Calculated properties

Calculations on WMoS2Se2 (P3m1) with SCAN yield a calculated band gap of 0.97 eV. In the lab, WMoS2Se2 (alloy, P63/mmc) shows an optical gap of 1.74 eV (nanostructure, UV-Vis absorbance).
With PBEsol, we obtain for Si₂CGe (P4̄m2) (uniaxial [100] strain of -1%) a calculated band gap of 0.00 eV.
With PBE, we obtain for zinc-blende CdTe (F4̄3m) ((111) plane strained biaxially by +3%, remaining dimensions unchanged) a calculated lowest direct bandgap of 0.359 eV. As measured, unstrained CdTe (cubic, F-43m) has a band gap of 1.45 eV.
With PBE, we obtain for CdLi₃ (Fm3̄m) a lowest Γ-point phonon frequency excluding acoustic modes (imaginary reported as negative) of 172.4 cm⁻¹.
With PBEsol, we obtain for ordered Cd₀.₆Zn₀.₄S₀.₆Se₀.₄ (R3m) (uniaxial [11̄00] strain of -4.5%) a mean ε_trans of 1.573 %.
Calculations on RuHfSr₂O₆ (C2/m) (under biaxial strain of -1% in the (100) plane) with PBEsol yield an a-axis lattice constant of 9.753 Å, a b of 5.570 Å, a lattice parameter c of 5.616 Å, a theoretical density of 7.323 g/cm3, a mean NN distance of 2.083 Å and a minimum distance from O to its nearest neighbors of 1.956 Å.
Calculations on rhombohedral FeBiO₃ (R3c) (under biaxial strain of +1% in the (0001) plane) with PBE yield a calculated band gap of 1.04 eV.
Calculations on FeMg₃F₈ (Cmmm) (strained +3.6% in shear between [010] and [100]) with LDA yield a maximum atom-resolved spin moment of 3.528 μ_B.
Calculations on HfAl₂SrO₆ (P4/mmm) with MACE-MPA-0 (machine-learned potential) (remark: without LO-TO splitting) yield a maximum zone-center phonon frequency (no LO-TO splitting) of 827 cm⁻¹.
Calculations on Al₆GaPAs₆ (Imm2) with PBE yield a mean atomic volume of 23.2 A^3/atom.
With PBE+D3(BJ), we obtain for a two-dimensional crystal of BP an IP of 5.31 eV.
With PBEsol, we obtain for ZrGe₃O₈ (C222) a theoretical density of 5.276 g/cm3, a mean NN distance of 1.915 Å, an a-axis lattice constant of 5.355 Å, a b of 9.565 Å, a lattice parameter c of 5.372 Å and a ⟨d⟩ from the Ge site to its 6 NNs of 1.919 Å.
With HSEsol, we obtain for a sheet of BiSbTe3 (remark: doubtful) an IP of 5.44 eV.
With mBJ, we obtain for chalcopyrite MgSiP₂ (I4̄2d) a calculated band gap of 2.16 eV. Experimentally, it has a band gap of 2.34 eV (chalcopyrite, UV-vis-NIR transmittance).
Calculations on SnHg₂Se₂Te (I4/mmm) (same cell size and shape as Pb₂SnSe₂Te) with LDA yield a mean NN distance of 2.963 Å and a ⟨d⟩ from the Hg site to its 6 NNs of 3.053 Å.
With PET-OMAD-S (machine-learned potential), we obtain for MoTaN₂ (P3̄m1) (under biaxial strain of +1.6% in the (101̄0) plane) a strain energy Es of 11.10 meV atom⁻¹ and a direction-averaged in-plane stress σip (positive for tension) of 10.95 GPa.
Calculations on ordered Sn₀.₂Si₀.₈C (P3m1) with GW (G₀W₀@PBE) yield a calculated lowest direct bandgap of 3.246 eV.
With PET-OMat-S (machine-learned potential), we obtain for Mg2CdZnSe4 (Pm) a lowest Γ-point phonon frequency excluding acoustic modes (imaginary reported as negative) of 43.51 cm⁻¹.
Calculations on BiYO2Te (I4mm) (+2.4% uniaxial strain along [100]) with optB88-vdW yield a calculated lowest direct bandgap of 1.340 eV.
With PBEsol, we obtain for ordered RbO₃I₀.₅Br₀.₅ (Cm) (remark: without LO-TO splitting) a maximum zone-center phonon frequency (no LO-TO splitting) of 783 cm⁻¹.
Calculations on a sheet of MoSeTe with HSE06 (remark: doubtful: the step to a band edge, which was taken from another method's bands, may not hold here) yield an IP of 4.98 eV.
Calculations on Cu₂CeSiGe (I4mm) (under biaxial strain of +1.6% in the (100) plane) with PET-OMat-S (machine-learned potential) yield a mean atomic volume of 17.3 A^3/atom.
With PBEsol, we obtain for TiCo (Pm3̄m) (same cell size and shape as CoAl) (remark: doubtful) a maximum atom-resolved spin moment of 0.284 μ_B.
Calculations on ZnSe (P4/nmm) (under biaxial strain of +1.5% in the (001) plane) with PBE+D3(BJ) yield a calculated lowest direct bandgap of 1.319 eV. When unstrained ZnSe (F-43m) is measured, the band gap is 2.82 eV.